When CoAl2 [P-3m1] is calculated with DFT-LDA, the lowest optical phonon at the zone centre (negative if imaginary) is 178.8 cm⁻¹. When tetragonal PbTiO3 [P4mm] (-1% biaxial strain in the (001) plane) is calculated with DFT-LDA, the volume is 12.2 Å³/atom. Experimentally, unstrained PbTiO3 (P4mm) has a volume of 12.63 Å³/atom (diffraction). When HfTi2VO8 [Cm] is calculated with PBE0, the largest spin moment on one atom is 1.005 μB. We ran PET-OMat-S+D3(BJ) (machine-learned potential) on ZnGeN2 [R3m] (on the lattice of ZnSiN2) (remark: without LO-TO splitting) and found that its highest zone-center phonon is 842 cm-1. In experiments on unstrained ZnGeN2 (Pna21), the highest zone-centre phonon is 785.9 cm⁻¹ (single crystal, polarized micro-Raman). We ran AM05 on Ba2ScTaO6 [P4/mmm] and found that its electron effective mass is 0.43 m_e. When TiSi7C8 [P3m1] (-3% biaxial strain in the (0001) plane) is calculated with PET-OMat-S (machine-learned potential), the volume is 10.3 Å³/atom. We ran r2SCAN meta-GGA on an atomically thin sheet of Sb6SSe4Te4 and found that its electron effective mass is 0.13 m_e. When Li2Al2SiGe3O12 [P1] (uniaxial strain ∥ [100]: +1.6%) is calculated with DFT (PBE), the longest distance from Ge to its first shell of neighbours is 1.794 Å and the mean transverse strain is -0.465 %. We ran PET-OMat-S (machine-learned potential) on CdMgHg2STe3 [Aem2] and found that its bulk modulus is 36 GPa. When VNbC2 [P4/mmm] (on the lattice of ZrNbC2) is calculated with DFT (PBE), the density of states within about 0.2 eV of the Fermi level is 0.672 states/eV per atom, the mean Fermi velocity is 4.102 10⁵ m/s, the shear modulus (Hill average) is 124.8 GPa, the Young's modulus (Hill average) is 286.9 GPa, the elastic constant C11 is 311.6 GPa and the elastic constant C12 is 29.52 GPa. We ran B3LYP on Sc2Ge2Te5 [P-3m1] (uniaxial strain ∥ [1-100]: -1.5%) and found that its calculated band gap is 1.42 eV. When Ca2AuAg [Fm-3m] is calculated with PET-OMAD-S (machine-learned potential) (remark: without LO-TO splitting), the highest zone-center phonon is 207 cm-1. When Ti4Co5Ni [P4/mmm] is calculated with DFT (PBEsol) (remark: doubtful), the magnetic moment is 0.36 μB/atom. We ran MACE-MPA-0 (machine-learned potential) on LuSc2N3 [Immm] (uniaxial strain ∥ [001]: +0.8%) and found that its volume is 12.2 Å³/atom. We ran rVV10 on Hf3Zr5Si8 [Pm] (in the Hf3Ti5Si8 lattice) and found that its calculated band gap is 0.00 eV. We ran PW91 on MgCdSn2O6 [R3] (-1% (0001) biaxial strain) and found that its calculated band gap is 1.71 eV. When an atomically thin sheet of GeSnSe4 is calculated with DFT (PBEsol), the electron affinity is 5.52 eV. When FeB2 [P6/mmm] (-2.4% uniaxial strain along [0001]) is calculated with CHGNet 0.3.0 (machine-learned potential), the volume is 7.2 Å³/atom. When unstrained FeB2 (P6/mmm) is measured, the volume is 8.12 Å³/atom (diffraction). We ran DFT (PBE) on SrMg [Pm-3m] and found that its volume is 37.0 Å³/atom. We ran DFT-LDA on In3Te4 [R-3m] and found that its volume is 29.6 Å³/atom. When Na4RhO4 [I4/m] is calculated with MACE-MPA-0 (machine-learned potential), the elastic constant C44 is 13.14 GPa, the Poisson's ratio (Hill average) is 0.290, the longitudinal speed of sound in a polycrystal is 4.405 km/s, the transverse speed of sound in a polycrystal is 2.397 km/s and the elastic Debye temperature is 332.4 K. We ran PET-OMat-S (machine-learned potential) on Ti3VO6 [Pm] (uniaxial strain ∥ [010]: +2%) (remark: doubtful: it relaxed to a cell whose proportions differ from the given one's by over 8%) and found that its volume is 11.6 Å³/atom. When pyrargyrite (silver thioantimonite) [R3c] (pressurized to 2 GPa) is calculated with PW91, the calculated band gap is 0.65 eV. In the lab, Ag3SbS3 (pyrargyrite, R3c) at ambient pressure shows an optical gap of 1.93 eV (single crystal, 300 K, synthetic crystal, absorption edge). We ran DFT (PBE) on LaScNb2O8 [C2] (remark: doubtful) and found that its hole mass (harmonic mean over directions) is 1.786 m_e.